Computed values

r²SCAN run on Mg5ZnO6 (P-6m2) finished: calculated widest gap in the density of states around E_F = 3.267 eV, calculated E_gap (HOMO-LUMO) = 3.267 eV
GGA-PBE run on cesium hydrogen sulfate (P2_1/c) finished: calculated widest gap in the density of states around E_F = 5.397 eV, calculated E_gap (HOMO-LUMO) = 5.397 eV
GFN1-xTB (tight binding) run on SnSi5C6 (Cm), neutral C vacancy (site 3 of 6), 36-atom host supercell (remark: doubtful) finished: calculated widest gap in the density of states around E_F = 0.600 eV
LDA run on Al2SeS (R3m) finished: calculated widest gap in the density of states around E_F = 1.135 eV, calculated E_gap (HOMO-LUMO) = 1.135 eV
HSE run on β-silicon nitride, neutral Si vacancy, 28-atom host supercell finished: calculated widest gap in the density of states around E_F = 4.160 eV, calculated E_gap (HOMO-LUMO) = 0.000 eV, M_tot per cell = 2.001 μB, maximum local spin moment = 0.778 μB [observed: undoped Si3N4 (amorphous): band gap = 5.0 eV (approximate value)]
HSE run on ScInN2 (P2/m), neutral Sc antisite on the In site (site 1 of 2), 24-atom host supercell finished: calculated widest gap in the density of states around E_F = 2.666 eV, calculated E_gap (HOMO-LUMO) = 2.666 eV
r2SCAN+rVV10 run on yttrium niobate (P2/c), neutral H interstitial, 24-atom host supercell finished: calculated widest gap in the density of states around E_F = 3.547 eV, calculated E_gap (HOMO-LUMO) = 0.148 eV [observed: undoped YNbO4 (C2/c): band gap = 4.1 eV]
GGA-PBE run on Mg2ZnO3 (P-3m1), neutral O vacancy (next to 6 Mg), +1.2% equibiaxial strain in (0001) ∥ cubic {111}, supercell size: 24 atoms finished: calculated widest gap in the density of states around E_F = 0.992 eV, calculated E_gap (HOMO-LUMO) = 0.978 eV
GGA-PBEsol run on chalcopyrite beryllium silicon nitride (I-42d) finished: calculated widest gap in the density of states around E_F = 3.412 eV, calculated E_gap (HOMO-LUMO) = 3.412 eV
LAK run on sodium chloride finished: calculated widest gap in the density of states around E_F = 6.133 eV, calculated E_gap (HOMO-LUMO) = 6.133 eV [observed: band gap = 8.6 eV (NaCl structure)]
GGA-PBE run on xenotime-type lutetium phosphate, neutral O vacancy, 36-atom host supercell finished: calculated widest gap in the density of states around E_F = 4.344 eV, calculated E_gap (HOMO-LUMO) = 4.344 eV [observed: undoped LuPO4 (I41/amd): band gap = 8.27 eV (approximate)]
HSE run on GaAl3P3As (Cm), neutral P vacancy (next to 2 Al and 2 Ga), biaxially strained by -1% in the (001) plane (ordered-cell indices), supercell of 32 atoms (remark: doubtful: the moment doesn't fit the electron count, so bands are partly filled on this k-mesh) finished: calculated widest gap in the density of states around E_F = 0.948 eV, calculated E_gap (HOMO-LUMO) = 0.000 eV, M_tot per cell = 0.500 μB, maximum local spin moment = 0.082 μB
GGA-PBEsol run on B3 beryllium sulfide, As at the S position, 6.25% As doping finished: calculated widest gap in the density of states around E_F = 2.245 eV, calculated E_gap (HOMO-LUMO) = 0.000 eV [observed: undoped BeS (F-43m): band gap = 5.5 eV]
HSE run on Mg3Zn5O8 (Cm), neutral Mg antisite on the Zn site (site 1 of 4), 32-atom host supercell finished: calculated widest gap in the density of states around E_F = 3.507 eV, calculated E_gap (HOMO-LUMO) = 3.507 eV
GGA-PBE run on silver iodate (P6_3), W at the I position, 16.7% W doping finished: calculated widest gap in the density of states around E_F = 1.934 eV, calculated E_gap (HOMO-LUMO) = 0.000 eV [observed: undoped AgIO3 (Pca21): band gap = 3.4 eV (approximate value)]
r2SCANh run on Na2Cu4S3 (C2/m) finished: calculated widest gap in the density of states around E_F = 0.755 eV, calculated E_gap (HOMO-LUMO) = 0.755 eV
r²SCAN run on Hf2ZrTiO8 (C222), N substituting for O (next to 1 Hf, 1 Ti and 1 Zr), 1 in 32 finished: calculated widest gap in the density of states around E_F = 1.365 eV, calculated E_gap (HOMO-LUMO) = 1.276 eV
PBE0 run on GeSiO4 (Cmmm) finished: calculated widest gap in the density of states around E_F = 5.720 eV, calculated E_gap (HOMO-LUMO) = 5.720 eV
HSE06@PBE run on HfZr3O8 (Pmm2), neutral O vacancy (site 6 of 6), 24-atom host supercell finished: calculated widest gap in the density of states around E_F = 3.470 eV, calculated E_gap (HOMO-LUMO) = 1.966 eV
GGA-PBEsol run on rubidium nickel chloride (P6_3/mmc), neutral Rb vacancy, 30-atom host supercell finished: calculated widest gap in the density of states around E_F = 0.849 eV, calculated E_gap (HOMO-LUMO) = 0.000 eV
r²SCAN run on Cd4ZnS3Se2 (Cm), Cl at the S position (site 1 of 3), 1 of 9 replaced (remark: doubtful: the moment doesn't fit the electron count, so bands are partly filled on this k-mesh) finished: calculated widest gap in the density of states around E_F = 0.791 eV, calculated E_gap (HOMO-LUMO) = 0.000 eV
PBE+D3 run on Al2AsSb (R3m) finished: calculated widest gap in the density of states around E_F = 0.382 eV, calculated E_gap (HOMO-LUMO) = 0.382 eV
LDA run on wurtzite lithium bromide, Ag at the Li position, 1 of 18 replaced finished: calculated widest gap in the density of states around E_F = 3.941 eV, calculated E_gap (HOMO-LUMO) = 3.941 eV [observed: undoped LiBr (Fm-3m): band gap = 7.6 eV]
GGA-PBE run on Mg2ZnSTe2 (P3m1), neutral Te vacancy (next to 4 Mg), 24-atom host supercell finished: calculated widest gap in the density of states around E_F = 0.382 eV, calculated E_gap (HOMO-LUMO) = 0.382 eV
r²SCAN run on In2Ga3N5 (R3m), neutral Ga-on-In antisite (site 1 of 2), 30-atom cell finished: calculated widest gap in the density of states around E_F = 0.661 eV, calculated E_gap (HOMO-LUMO) = 0.661 eV [observed: In2Ga3N5 (alloy, P63mc): band gap = 2.05 eV (film, optical transmission)]
GGA-PBEsol run on HgZnSeSO8 (Pm), neutral O vacancy (site 3 of 6), 24-atom host supercell finished: calculated widest gap in the density of states around E_F = 1.829 eV, calculated E_gap (HOMO-LUMO) = 1.829 eV
SCAN run on arsenic triselenide, two-dimensional crystal finished: calculated widest gap in the density of states around E_F = 0.941 eV, calculated E_gap (HOMO-LUMO) = 0.941 eV
GGA-PBE run on alpha-quartz germanium dioxide, Bi at the Ge position, 16.7% Bi doping finished: calculated widest gap in the density of states around E_F = 2.313 eV, calculated E_gap (HOMO-LUMO) = 0.269 eV [observed: undoped GeO2 (hexagonal, quartz type, P3121): band gap = 6.6 eV]
LDA run on MnBi2Te4 (R-3m), under +3% of biaxial strain in the (0001) plane finished: calculated widest gap in the density of states around E_F = 0.219 eV, calculated E_gap (HOMO-LUMO) = 0.219 eV [observed: unstrained MnBi2Te4 (R-3m): band gap = 0.17 eV (single crystal, 30 K, infrared interband onset)]
r²SCAN run on MgZn3O4 (I222), F substituting for O, under -1.5% of biaxial strain in the (100) plane, 1 in 16 finished: calculated widest gap in the density of states around E_F = 1.602 eV, calculated E_gap (HOMO-LUMO) = 0.000 eV [observed: Mg0.25Zn0.75O (alloy, wurtzite, P63mc): band gap = 3.8 eV (film, 300 K, optical absorption)]
GGA-PBE run on zinc-blende aluminum phosphide (F-43m), S at the P position, 1 of 27 replaced finished: calculated widest gap in the density of states around E_F = 1.629 eV, calculated E_gap (HOMO-LUMO) = 0.000 eV [observed: undoped AlP (zinc blende, F-43m): band gap = 2.43 eV (298 K)]
PBE+D3(BJ) run on Mg3NF3 (Pm-3m), neutral native N interstitial, 28-atom host supercell finished: calculated widest gap in the density of states around E_F = 2.080 eV, calculated E_gap (HOMO-LUMO) = 0.000 eV